First-principles data

## ScAlO3 (R3m, No. 160), temperature: 300
Boltzmann equation in PET-MAD, on a structure that the potential relaxed and DFT didn't results
average phonon thermal conductivity at 300 K from Boltzmann transport with an ML potential: 19.07 W/mK
largest principal value of the lattice thermal conductivity tensor at 300 K (machine learning interatomic potential, phonon BTE): 19.77 W/mK
min. principal κ_L (300 K, BTE, MLIP): 17.67 W/mK
max-to-min anisotropy ratio of the phonon thermal conductivity at 300 K from BTE calculations with a machine-learned force field: 1.12
average isotopically pure lattice thermal conductivity at 300 K (BTE, machine-learning potential): 19.08 W/mK
mean ratio of phonon linewidth to phonon frequency at 300 K from the Boltzmann equation with MLIP force constants: 2.0 %

## Y2Ge2O7 (Fd-3m), temperature: 300
Boltzmann equation in PET-MAD, on a structure that the potential relaxed and DFT didn't results
average phonon thermal conductivity at 300 K from Boltzmann transport with an ML potential: 7.48 W/mK
largest principal value of the lattice thermal conductivity tensor at 300 K (machine learning interatomic potential, phonon BTE): 7.48 W/mK
min. principal κ_L (300 K, BTE, MLIP): 7.48 W/mK
max-to-min anisotropy ratio of the phonon thermal conductivity at 300 K from BTE calculations with a machine-learned force field: 1.00
average isotopically pure lattice thermal conductivity at 300 K (BTE, machine-learning potential): 7.51 W/mK
mean ratio of phonon linewidth to phonon frequency at 300 K from the Boltzmann equation with MLIP force constants: 1.9 %

## V2O5 (C2/m, No. 12), temperature: 300
Boltzmann equation in PET-OMat, on a structure that the potential relaxed and DFT didn't results
average phonon thermal conductivity at 300 K from Boltzmann transport with an ML potential: 3.06 W/mK
largest principal value of the lattice thermal conductivity tensor at 300 K (machine learning interatomic potential, phonon BTE): 4.99 W/mK
average isotopically pure lattice thermal conductivity at 300 K (BTE, machine-learning potential): 3.06 W/mK
mean ratio of phonon linewidth to phonon frequency at 300 K from the Boltzmann equation with MLIP force constants: 4.2 %
ratio of coherences' conductivity κ_C to total lattice thermal conductivity at 300 K (Boltzmann equation, machine-learned force field): 13 %
four-phonon scattering rate normalized to the total rate for heat-carrying phonons at 300 K (BTE with MLP force constants): 14 %
experiment: V2O5 (Pmmn): thermal conductivity = 4.4 W/(m K) (298 K)

## Ba2LaSbO6 (R-3, No. 148), temperature: 300
Boltzmann equation in PET-MAD, on a structure that the potential relaxed and DFT didn't results
average phonon thermal conductivity at 300 K from Boltzmann transport with an ML potential: 1.34 W/mK
largest principal value of the lattice thermal conductivity tensor at 300 K (machine learning interatomic potential, phonon BTE): 1.40 W/mK
min. principal κ_L (300 K, BTE, MLIP): 1.31 W/mK
max-to-min anisotropy ratio of the phonon thermal conductivity at 300 K from BTE calculations with a machine-learned force field: 1.07
average isotopically pure lattice thermal conductivity at 300 K (BTE, machine-learning potential): 1.34 W/mK
mean ratio of phonon linewidth to phonon frequency at 300 K from the Boltzmann equation with MLIP force constants: 5.0 %

## NaRhO2 (R-3m, No. 166), temperature: 300
Boltzmann equation in PET-MAD, on a structure that the potential relaxed and DFT didn't results
average phonon thermal conductivity at 300 K from Boltzmann transport with an ML potential: 37.43 W/mK
largest principal value of the lattice thermal conductivity tensor at 300 K (machine learning interatomic potential, phonon BTE): 51.01 W/mK
min. principal κ_L (300 K, BTE, MLIP): 10.27 W/mK
max-to-min anisotropy ratio of the phonon thermal conductivity at 300 K from BTE calculations with a machine-learned force field: 4.96
average isotopically pure lattice thermal conductivity at 300 K (BTE, machine-learning potential): 37.45 W/mK
mean ratio of phonon linewidth to phonon frequency at 300 K from the Boltzmann equation with MLIP force constants: 1.2 %

## NaSnP (P6_3mc, No. 186), temperature: 300
Boltzmann equation in PET-MAD, on a structure that the potential relaxed and DFT didn't results
average phonon thermal conductivity at 300 K from Boltzmann transport with an ML potential: 5.24 W/mK
largest principal value of the lattice thermal conductivity tensor at 300 K (machine learning interatomic potential, phonon BTE): 6.73 W/mK
min. principal κ_L (300 K, BTE, MLIP): 2.25 W/mK
max-to-min anisotropy ratio of the phonon thermal conductivity at 300 K from BTE calculations with a machine-learned force field: 2.99
average isotopically pure lattice thermal conductivity at 300 K (BTE, machine-learning potential): 5.57 W/mK
mean ratio of phonon linewidth to phonon frequency at 300 K from the Boltzmann equation with MLIP force constants: 2.8 %

## wolframite-type ScTaO4 (P2/c, No. 13), temperature: 300
Boltzmann equation in PET-MAD, on a structure that the potential relaxed and DFT didn't results
average phonon thermal conductivity at 300 K from Boltzmann transport with an ML potential: 8.63 W/mK
largest principal value of the lattice thermal conductivity tensor at 300 K (machine learning interatomic potential, phonon BTE): 11.25 W/mK
min. principal κ_L (300 K, BTE, MLIP): 5.76 W/mK
max-to-min anisotropy ratio of the phonon thermal conductivity at 300 K from BTE calculations with a machine-learned force field: 1.95
average isotopically pure lattice thermal conductivity at 300 K (BTE, machine-learning potential): 8.64 W/mK
mean ratio of phonon linewidth to phonon frequency at 300 K from the Boltzmann equation with MLIP force constants: 1.8 %

## CeNiGe (F-43m, No. 216), temperature: 300
Boltzmann equation in PET-OMat (on a structure that the potential relaxed and DFT didn't) results
average phonon thermal conductivity at 300 K from Boltzmann transport with an ML potential: 1.80 W/mK
largest principal value of the lattice thermal conductivity tensor at 300 K (machine learning interatomic potential, phonon BTE): 1.80 W/mK
min. principal κ_L (300 K, BTE, MLIP): 1.80 W/mK
max-to-min anisotropy ratio of the phonon thermal conductivity at 300 K from BTE calculations with a machine-learned force field: 1.00
average isotopically pure lattice thermal conductivity at 300 K (BTE, machine-learning potential): 1.80 W/mK
mean ratio of phonon linewidth to phonon frequency at 300 K from the Boltzmann equation with MLIP force constants: 5.1 %

## KBaI3 (Pnma, No. 62), temperature: 300
Boltzmann equation in PET-MAD, on a structure that the potential relaxed and DFT didn't results
average phonon thermal conductivity at 300 K from Boltzmann transport with an ML potential: 0.41 W/mK
largest principal value of the lattice thermal conductivity tensor at 300 K (machine learning interatomic potential, phonon BTE): 0.43 W/mK
min. principal κ_L (300 K, BTE, MLIP): 0.41 W/mK
max-to-min anisotropy ratio of the phonon thermal conductivity at 300 K from BTE calculations with a machine-learned force field: 1.05
average isotopically pure lattice thermal conductivity at 300 K (BTE, machine-learning potential): 0.41 W/mK
mean ratio of phonon linewidth to phonon frequency at 300 K from the Boltzmann equation with MLIP force constants: 5.6 %

## GeSiO4 (Cmcm), temperature: 300
Boltzmann equation in PET-MAD (on a structure that the potential relaxed and DFT didn't) results
average phonon thermal conductivity at 300 K from Boltzmann transport with an ML potential: 15.60 W/mK
largest principal value of the lattice thermal conductivity tensor at 300 K (machine learning interatomic potential, phonon BTE): 17.60 W/mK
min. principal κ_L (300 K, BTE, MLIP): 12 W/mK
max-to-min anisotropy ratio of the phonon thermal conductivity at 300 K from BTE calculations with a machine-learned force field: 1.47
average isotopically pure lattice thermal conductivity at 300 K (BTE, machine-learning potential): 16.10 W/mK
mean ratio of phonon linewidth to phonon frequency at 300 K from the Boltzmann equation with MLIP force constants: 1.7 %

## O2-LiCoO2, temperature: 300
Boltzmann equation in PET-MAD, on a structure that the potential relaxed and DFT didn't results
average phonon thermal conductivity at 300 K from Boltzmann transport with an ML potential: 20.04 W/mK
largest principal value of the lattice thermal conductivity tensor at 300 K (machine learning interatomic potential, phonon BTE): 27.09 W/mK
min. principal κ_L (300 K, BTE, MLIP): 5.95 W/mK
max-to-min anisotropy ratio of the phonon thermal conductivity at 300 K from BTE calculations with a machine-learned force field: 4.56
average isotopically pure lattice thermal conductivity at 300 K (BTE, machine-learning potential): 20.34 W/mK
mean ratio of phonon linewidth to phonon frequency at 300 K from the Boltzmann equation with MLIP force constants: 2.0 %
experiment: LiCoO2 (R-3m): thermal conductivity = 4 W/(m K) (polycrystal, 280 K, steady-state)

## LiBaYO3 (Cmcm, No. 63), temperature: 300
Boltzmann equation in PET-OMAD, on a structure that the potential relaxed and DFT didn't results
average phonon thermal conductivity at 300 K from Boltzmann transport with an ML potential: 3.59 W/mK
largest principal value of the lattice thermal conductivity tensor at 300 K (machine learning interatomic potential, phonon BTE): 5.63 W/mK
average isotopically pure lattice thermal conductivity at 300 K (BTE, machine-learning potential): 3.62 W/mK
mean ratio of phonon linewidth to phonon frequency at 300 K from the Boltzmann equation with MLIP force constants: 3.3 %
ratio of coherences' conductivity κ_C to total lattice thermal conductivity at 300 K (Boltzmann equation, machine-learned force field): 9 %
four-phonon scattering rate normalized to the total rate for heat-carrying phonons at 300 K (BTE with MLP force constants): 8 %

## AgInZrS4 (Imma, No. 74), temperature: 300
Boltzmann equation in PET-MAD, on a structure that the potential relaxed and DFT didn't results
average phonon thermal conductivity at 300 K from Boltzmann transport with an ML potential: 1.23 W/mK
largest principal value of the lattice thermal conductivity tensor at 300 K (machine learning interatomic potential, phonon BTE): 1.50 W/mK
min. principal κ_L (300 K, BTE, MLIP): 0.94 W/mK
max-to-min anisotropy ratio of the phonon thermal conductivity at 300 K from BTE calculations with a machine-learned force field: 1.59
average isotopically pure lattice thermal conductivity at 300 K (BTE, machine-learning potential): 1.23 W/mK
mean ratio of phonon linewidth to phonon frequency at 300 K from the Boltzmann equation with MLIP force constants: 5.2 %

## Li2B2S5 (Cmcm, No. 63), temperature: 300
Boltzmann equation in PET-MAD, on a structure that the potential relaxed and DFT didn't results
average phonon thermal conductivity at 300 K from Boltzmann transport with an ML potential: 2.17 W/mK
largest principal value of the lattice thermal conductivity tensor at 300 K (machine learning interatomic potential, phonon BTE): 2.54 W/mK
min. principal κ_L (300 K, BTE, MLIP): 1.63 W/mK
max-to-min anisotropy ratio of the phonon thermal conductivity at 300 K from BTE calculations with a machine-learned force field: 1.56
average isotopically pure lattice thermal conductivity at 300 K (BTE, machine-learning potential): 2.21 W/mK
mean ratio of phonon linewidth to phonon frequency at 300 K from the Boltzmann equation with MLIP force constants: 3.0 %

## dolomite-type SrSn(BO3)2, temperature: 300
Boltzmann equation in PET-MAD, on a structure that the potential relaxed and DFT didn't results
average phonon thermal conductivity at 300 K from Boltzmann transport with an ML potential: 5.76 W/mK
largest principal value of the lattice thermal conductivity tensor at 300 K (machine learning interatomic potential, phonon BTE): 6.24 W/mK
min. principal κ_L (300 K, BTE, MLIP): 4.82 W/mK
max-to-min anisotropy ratio of the phonon thermal conductivity at 300 K from BTE calculations with a machine-learned force field: 1.29
average isotopically pure lattice thermal conductivity at 300 K (BTE, machine-learning potential): 5.84 W/mK
mean ratio of phonon linewidth to phonon frequency at 300 K from the Boltzmann equation with MLIP force constants: 1.8 %

## Bi2Te3 (C2/m, No. 12), temperature: 300
Boltzmann equation in PET-OMAD (on a structure that the potential relaxed and DFT didn't) results
average phonon thermal conductivity at 300 K from Boltzmann transport with an ML potential: 1.10 W/mK
largest principal value of the lattice thermal conductivity tensor at 300 K (machine learning interatomic potential, phonon BTE): 1.60 W/mK
min. principal κ_L (300 K, BTE, MLIP): 0.80 W/mK
max-to-min anisotropy ratio of the phonon thermal conductivity at 300 K from BTE calculations with a machine-learned force field: 1.98
average isotopically pure lattice thermal conductivity at 300 K (BTE, machine-learning potential): 1.10 W/mK
mean ratio of phonon linewidth to phonon frequency at 300 K from the Boltzmann equation with MLIP force constants: 2.3 %
experiment: Bi2Te3 (tetradymite, R-3m): thermal conductivity = 3 W/(m K) (300 K)